Simulation summary

When a (001) film of Cu2S (about 8 Å thick) is calculated with LDA, the ionization energy is 4.98 eV.
We ran PBEsol+D3(BJ) on a 2D sheet of CdSnS$_2$ [R3m] (layer count 1) (remark: doubtful) and found that its ionization energy is 6.40 eV.
When a 2D sheet of ordered GaSe$_{0.5}$S$_{0.5}$ is calculated with PBE (remark: doubtful), the ionization energy is 5.97 eV.
We ran HSE06@PBE on a sheet of Pb3SO6 [P21/m] (1 layer) and found that its ionization energy is 6.75 eV.
We ran r2SCAN+D4 on ordered In$_{0.25}$Al$_{0.75}$N(11-20) [P3m1] (slab thickness = 8.0 Å) and found that its ionization energy is 5.50 eV.
When ordered In$_{0.25}$Ga$_{0.25}$Al$_{0.5}$P(0 1 0) [Cm] (slab thickness = 6.0 Å) is calculated with PBE, the ionization energy is 5.50 eV.
When ordered Ge$_{0.5}$Si$_{0.5}$O$_2$(0 1 0) [Cc] (slab thickness = 4.4 Å) is calculated with PBE, the ionization energy is 8.33 eV.
When In$_2$GaP$_3$(1 0 0) [I-4m2] (slab thickness = 6.1 Å) is calculated with PBE, the ionization energy is 5.08 eV.
We ran PBE0@PBE on the (100) surface of PbSbS2Br [C2/m] (20.5 Å film) and found that its ionization energy is 5.86 eV.
When a 2D sheet of HfSSe [P2/m] (number of layers: 3) is calculated with PBE+D3(BJ), the ionization energy is 5.70 eV.
When a 2D sheet of BiSbSeTe$_2$ [P2/m] (number of layers: 2) is calculated with optB88-vdW, the ionization energy is 5.17 eV.
When a 2D sheet of Hf$_3$Se$_5$S is calculated with r2SCAN, the ionization energy is 6.01 eV.
When a 2D sheet of ordered MoS$_{0.25}$Se$_{1.75}$ [Cm] (layer count 1) is calculated with r2SCAN+rVV10 (remark: doubtful), the ionization energy is 5.56 eV.
When AlIn$_2$Ga$_3$As$_6$(10-10) [P31m] (slab thickness = 6.1 Å) is calculated with HSE06@PBE, the ionization energy is 5.53 eV.
When ordered Si$_{0.5}$Ge$_{0.5}$(0 0 1) [C2/c] (slab thickness 11.1 Å, H-passivated) is calculated with PBEsol, the ionization energy is 4.79 eV.
When a (11-20)-oriented film of potassium bismuth sulfide (KBiS$_2$) (thickness ≈ 10 Å, Ag substituted for the outermost K) is calculated with HSE06@PBE, the ionization energy is 5.72 eV.
When a sheet of 3R-MoTe2 [R3m] (4 layers) is calculated with LDA (remark: doubtful), the ionization energy is 5.09 eV. In experiments on MoTe2 (P63/mmc), the ionisation energy is 4.9 eV ((0001) face, photoemission).
We ran PBE on BaPbSn$_2$O$_6$(1 0 0) [I-42m] (slab thickness = 5.8 Å) and found that its ionization energy is 4.92 eV.
We ran PBE0 on the (100) surface of In3Ga2As5 [Imm2] (4.2 Å film) and found that its ionization energy is 5.95 eV.
When the (11-20) surface of Al2NP [R3m] (6.9 Å film) is calculated with PBE+D3, the ionization energy is 5.30 eV.
We ran PBE+D4 on a 2D sheet of delta-gallium(II) selenide [P6$_3$mc] (number of layers: 2) and found that its ionization energy is 5.44 eV. In experiments on GaSe (P-6m2), the ionisation energy is 5.4 eV (ultraviolet photoemission in ultrahigh vacuum).
We ran r2SCAN on a 2D sheet of GeSb$_2$Se$_2$Te$_2$ [R3m] (layer count 1) (remark: doubtful) and found that its ionization energy is 6.02 eV.
When MgCdZnO$_3$(1 0 0) [Imm2] (slab thickness = 10.0 Å) is calculated with HSE06@PBE, the ionization energy is 6.72 eV.
We ran r2SCAN on ordered AlP$_{0.5}$Sb$_{0.5}$(11-20) [R3m] (slab thickness = 8.3 Å) and found that its ionization energy is 5.37 eV.